| formula | space group | case | experimental value | theory | calculated band gap [eV] |
|---|---|---|---|---|---|
| Hf4ZrTiSn2 | I4/mmm | - | - | GAM | 0.00 |
| ordered Zr₀.₅Ti₀.₅S₃ | Pm | applied [010]–[001] shear of +1.8% | - | r²SCAN+D3(BJ)-ATM | 0.87 |
| AgBiOTe | Cmme | at 1.5 GPa | - | HSE06 hybrid DFT | 0.77 |
| AgCNTe | Pnnm | - | - | HSE06 hybrid DFT | 2.83 |
| Sr2AsBr | R-3m | - | - | vdW-DF-cx | 1.33 |
| NbB | P2₁/m | - | NbB (Cmcm): band gap 0 eV (a metal, no gap) | DFT (PBEsol) | 0.00 |
| Sr2Ag2AsPO8 | Amm2 | - | - | mBEEF | 2.29 |
| Sc2InAlN4 | R-3m | -1% uniaxial strain along [0001] | - | HSE06 hybrid DFT | 2.57 |
| palmierite-type Ba₃Nb₂O₈ | R-3m | -2% equibiaxial strain in (10-10) | - | DSH | 7.63 |
| CdScS₂ | R-3m | with the lattice vectors of MgScS₂ | - | DFT-LDA | 0.00 |
| CrCuAl | P4/nmm | - | - | r2SCAN meta-GGA | 0.00 |
| Li₄PoTe | P4/mmm | - | - | r2SCAN meta-GGA | 2.55 |
| Ca₂NiCu | Amm2 | - | - | r2SCAN meta-GGA | 0.00 |
| chalcopyrite ZnGeAs₂ | - | +2.4% equibiaxial strain in (110) | unstrained ZnGeAs2 (I-42d): band gap 1.16 eV (thermal gap, extrapolated to 0 K, conductivity) | HSE06 hybrid DFT | 0.66 |
| ordered Sn₀.₈₇₅Si₀.₁₂₅ | R3m | +0.75% equibiaxial strain in (11-20) | - | HSEsol | 0.00 |
| Ti₃Mg₂ | R-3m | - | - | DFT-LDA | 0.00 |
| CsZnAs | P6₃/mmc | - | - | mBEEF | 0.68 |
| CuMg2As2O8 | P-1 | - | - | PBEsol+DMFT | 3.89 |
| HfW3 | P4/mmm | on the lattice of HfNb3 | - | LDA (VWN) | 0.00 |
| PbTi₄O₉ | C2 | with the lattice vectors of PbGe₄O₉ | - | DD-PBE0 | 4.60 |
| ZnCd3S2Se2 | R3m | - | - | HSE06 hybrid DFT | 0.43 |
| hexagonal BN | - | - | band gap 6.4 eV (hexagonal, approximate) | GW (G₀W₀@HSE06) | 6.46 |
| wolframite-type ZnMoO₄ | - | -1.5% equibiaxial strain in (100) | unstrained ZnMoO4 (wolframite, P2/c): band gap 3.22 eV | vdW-DF-cx | 2.35 |
| ordered Cd₀.₂₅Hg₀.₇₅S₀.₂₅Se₀.₂₅Te₀.₅ | Amm2 | - | - | DFT (PBEsol) | 0.00 |
| Ba2BiInS5 | Cmc21 | - | band gap 1.55 eV | HSE06 hybrid DFT | 2.35 |
| ordered Mg₀.₅Zn₀.₅O | I4₁/amd | -1.5% equibiaxial strain in (001) | Mg0.5Zn0.5O (alloy): band gap 4.5 eV (film, metastable solid solution) | HSE06 hybrid DFT | 3.63 |
| Mg₂ZrO₄ | C2/m | - | - | DFT (PBEsol) | 3.86 |
| C54 TiGe₂ | Fddd | (001)-plane biaxial strain: +1%, cell clamped out of plane | unstrained TiGe2 (Fddd): band gap 0 eV (metallic, no gap) | MS-PBEl | 0.00 |
| KNa₂Sb | Fm-3m | - | band gap 1.0 eV (cubic, AlCu2Mn type, p-type) | r2SCAN meta-GGA | 1.41 |
| Ta2Si | P-3m1 | -3% biaxial strain in the (10-10) plane, other dimensions held | unstrained Ta2Si (I4/mcm): band gap 0 eV (metallic, no gap) | r²SCAN+rVV10 | 0.00 |
| Hf₃ZrTi₂Au₃Cu₃ | Cmm2 | uniaxially strained by -1.2% along [001] | - | r²SCAN+SOC | 0.00 |
| HfSnS₃Se | Pm | - | - | rev-vdW-DF2 | 0.00 |